Computed values

DFT (LDA) predicts that Al2CuMg (space group Cmcm) has an electronic density of states near the Fermi level (within about 0.2 eV) of 0.282 states/eV per atom.
DFT-PBE gives Ag(001) (space group Fm-3m) (6.1 Å thin film) an electronic density of states near the Fermi level (within about 0.2 eV) of 0.284 states/eV per atom.
DFT-r2SCAN gives alpha-MoB2(11-20) (13.6 Å thin film) an electronic density of states near the Fermi level (within about 0.2 eV) of 0.499 states/eV per atom.
BLYP predicts that a (10-10) film of NaHg2 (about 14 Å thick, with In for the outermost Hg) has an electronic density of states near the Fermi level (within about 0.2 eV) of 0.483 states/eV per atom.
DFT-PBE predicts that rock-salt TiN(001) (space group Fm-3m) (14.6 Å thin film) has an electronic density of states near the Fermi level (within about 0.2 eV) of 0.446 states/eV per atom.
AM05 predicts that MoNbN2(11-20) (space group P-6m2) (4.4 Å thin film) has an electronic density of states near the Fermi level (within about 0.2 eV) of 0.719 states/eV per atom.
DFT-PBE predicts that FeB (space group Cmcm) has an electronic density of states near the Fermi level (within about 0.2 eV) of 0.781 states/eV per atom, a mean magnitude of the group velocity on the Fermi surface of 2.606 10⁵ m/s, a spin polarisation of the electronic states near the Fermi level of -50.98 % and a maximum spin magnetic moment on a single atom of 1.234 μB. In experiments on FeB (Pnma), the ordered moment is 1.1 μB (for Fe, 4 K, magnetisation).
DFT-PBEsol predicts that GaIn2(010) (space group Fmmm) (9.5 Å thin film) (remark: doubtful) has an electronic density of states near the Fermi level (within about 0.2 eV) of 0.452 states/eV per atom.
PW91 predicts that a (100) thin film of Co5Fe2 (approx. thickness: 8 Å, orientation: {310} (parent cubic basis)) has an electronic density of states near the Fermi level (within about 0.2 eV) of 1.268 states/eV per atom, a spin polarisation of the electronic states near the Fermi level of -72.42 % and a maximum spin magnetic moment on a single atom of 2.870 μB.
DFT-PBEsol gives CrTaO4 (space group Cmmm) an electronic density of states near the Fermi level (within about 0.2 eV) of 0.126 states/eV per atom, a spin polarisation of the electronic states near the Fermi level of 97.82 % and a maximum spin magnetic moment on a single atom of 2.331 μB.
PBE+D3(BJ) predicts that hexagonal GaTe (space group P63/mmc) (remark: doubtful) has an electronic density of states near the Fermi level (within about 0.2 eV) of 0.015 states/eV per atom.
DFT (LDA) gives VScSi2(010) (space group Pmc21) (15.1 Å thin film) an electronic density of states near the Fermi level (within about 0.2 eV) of 0.665 states/eV per atom.
DFT-PBEsol gives Ca2N(11-20) (space group R-3m) (3.6 Å thin film) an electronic density of states near the Fermi level (within about 0.2 eV) of 0.392 states/eV per atom.
DFT-PBE gives NbCrC2(11-20) (space group P-6m2) (7.3 Å thin film) (remark: doubtful) an electronic density of states near the Fermi level (within about 0.2 eV) of 0.845 states/eV per atom.
DFT (LDA) gives an atomically thin sheet of MoTiTe4 (space group C2/m) (1-layer slab) an electronic density of states near the Fermi level (within about 0.2 eV) of 0.719 states/eV per atom.
DFT-PBEsol predicts that the (110) surface of NbTaMo2 (space group Fm-3m) (6.8 Å film) has an electronic density of states near the Fermi level (within about 0.2 eV) of 1.145 states/eV per atom.